MACE-MPA-0 (machine-learned potential) predicts that Ba$_2$BiTaO$_6$ (C2/m, no. 12) (-3% equibiaxial strain in (010)) has a strain energy per atom of 22.47 meV/atom and a mean biaxial stress (tension positive) of -7.663 GPa.
r2SCAN gives VRhCoIr (Pmmm, no. 47) an a-axis lattice constant of 3.607 Å, a unit cell dimension b of 3.742 Å, a unit-cell edge length c of 3.766 Å, a density of 13.23 g/cm^3, a mean nearest-neighbor separation of 2.598 Å and a minimum first-shell distance around Co of 2.598 Å.
PBEsol predicts that stannite Cu2MnSnS4 (I-42m) has an electronic DOS in a window of about ±0.2 eV centered on the Fermi energy of 0.155 states/eV per atom, a degree of spin polarisation around E$_F$ of 26.65 % and a largest local magnetic moment (spin contribution) of 3.988 μ_B. In the lab, Cu2MnSnS4 (I-42m) shows an ordered moment of 4.28 μB (for Mn, at 2 K, by neutron diffraction, on a single crystal).
LDA predicts that Na$_2$BeSnP$_2$ (P3m1, no. 156) has a hole eff. mass (directional harmonic avg.) of 0.291 m_0.
r2SCAN predicts that In$_2$CoNiSn$_2$ (R3m, no. 160) has a density of 8.331 g/cm^3, a mean nearest-neighbor separation of 2.653 Å, an a-axis lattice constant of 4.350 Å, a unit-cell edge length c of 21.34 Å and a mean distance between the Sn site and its first-shell neighbors of 2.838 Å.
HSE06 gives MgTiO$_3$ (I4/m, no. 87) a computed lowest direct bandgap of 5.743 eV. As measured, MgTiO3 (geikielite, R-3) has a band gap of 3.7 eV.
r2SCAN gives PNO (I2$_1$2$_1$2$_1$, no. 24) a computed lowest direct bandgap of 6.280 eV.
AM05 predicts that NiSn$_8$ (P$\bar{6}$2m, no. 189) has a volume of 25 Å³ per atom.
GFN1-xTB (tight binding) gives ZrW$_2$MoSe$_3$S$_5$ (Pm, no. 6) (-0.5% strain applied along the [100] axis) (remark: doubtful: it relaxed to a cell whose proportions differ from the given one's by over 8%) a volume of 19 Å³ per atom.
LDA predicts that Ba$_2$Zn$_2$PSbO (Cm, no. 8) has a hole eff. mass (directional harmonic avg.) of 0.232 m_0.
HSE06+D3 gives AgCN (R3m, no. 160) (remark: doubtful: it relaxed to a cell whose proportions differ from the given one's by over 8%) a C$_{44}$ of 0.25 GPa.
PBEsol predicts that MnFe2CoNi (P4mm) (remark: doubtful) has an E$_{form}$ of 0.0 eV/atom.
LDA gives HfTa2C (Cmmm) (+2% uniaxial strain along [100]) an electronic DOS in a window of about ±0.2 eV centered on the Fermi energy of 0.526 states/eV per atom and a mean carrier speed at the Fermi energy of 4.042 10⁵ m/s.
LDA gives WHfS$_4$ (P$\bar{6}$m2, no. 187) (using the WMoS$_4$ cell parameters) an electronic DOS in a window of about ±0.2 eV centered on the Fermi energy of 0.206 states/eV per atom.
r2SCAN gives Hf2CrSi2 (C2/m) (spins alternating (010) planes) an electronic DOS in a window of about ±0.4 eV centered on the Fermi energy of 0.512 states/eV per atom, a largest local magnetic moment (spin contribution) of 2.386 μ_B and an E − E(FM start) of -10.41 meV per Cr atom.
r2SCAN predicts that Pb3P2Se6 (P-3) (+1% uniaxial strain along [1-100]) has an electron effective mass of 0.43 m_0.
MACE-MPA-0 (machine-learned potential) gives Co$_2$Zn$_2$SnGe (Amm2, no. 38) a volume of 16 Å³ per atom.
r2SCAN predicts that Sc$_4$FeAl$_3$ (P4/mmm, no. 123) has an electronic DOS in a window of about ±0.2 eV centered on the Fermi energy of 0.321 states/eV per atom.
LAK gives L10 PtFe (remark: not the ground state) an electronic DOS in a window of about ±0.4 eV centered on the Fermi energy of 0.773 states/eV per atom and a largest local magnetic moment (spin contribution) of 3.471 μ_B. In experiments on PtFe (P4/mmm), the ordered moment is 2.8 μB (for Fe, by neutron diffraction, on a bulk sample).
SCAN gives L10 TiAl a volume of 16 Å³ per atom.
PET-OMat-S (machine-learned potential) gives CaIr$_5$ (P6/mmm, no. 191) an E$_{form}$ of 0.0 eV/atom.
r2SCAN+rVV10 gives IrCo$_2$Cu$_2$Al (Imm2, no. 44) a degree of spin polarisation around E$_F$ of -53.22 % and a largest local magnetic moment (spin contribution) of 1.931 μ_B.
HSE06+D3 gives CClN (Pmmn, no. 59) a computed lowest direct bandgap of 7.438 eV.
LDA predicts that ZnFe$_2$Se$_4$ (C2/m, no. 12) has a magnetic moment per atom of 0.3 Bohr magnetons per atom.
optPBE-vdW gives Sn3Si2 (R-3m) (at 1.5 GPa) an electronic DOS in a window of about ±0.2 eV centered on the Fermi energy of 0.056 states/eV per atom.
r2SCAN+D3(BJ) predicts that C$_{20}$H$_{12}$Cl$_2$N$_4$O$_4$ (Cc, no. 9) has a volume of 10 Å³ per atom.
r2SCAN+D3(BJ) predicts that Rb$_2$Se$_5$ (C2/m, no. 12) has a volume of 30 Å³ per atom. Experiment gives Rb2Se5 (P212121) a volume of 32.22 Å³/atom (diffraction).
r2SCAN+D3(BJ) predicts that C$_6$H$_6$Br$_2$N$_2$O (P$\bar{1}$, no. 2) has an E$_{form}$ of -0.3 eV/atom.
r2SCAN predicts that Zn$_2$InP$_2$ (I4/mmm, no. 139) has an electronic DOS in a window of about ±0.2 eV centered on the Fermi energy of 0.366 states/eV per atom.
PET-MAD-S 1.6 (machine-learned potential) predicts that Hf$_3$TiCr$_2$Si$_4$ (Amm2, no. 38) (+2% strain applied along the [100] axis) has a strain energy per atom of 2.985 meV/atom and a uniaxial stress σ (positive in tension) of 3.231 GPa.
rVV10 gives C$_4$Br$_4$S$_3$ (P$\bar{1}$, no. 2) (+1.5% equibiaxial strain in (010)) a computed lowest direct bandgap of 1.125 eV.
r2SCAN gives PdNi$_6$ (R$\bar{3}$m, no. 166) a computed bandgap of 0.0 eV.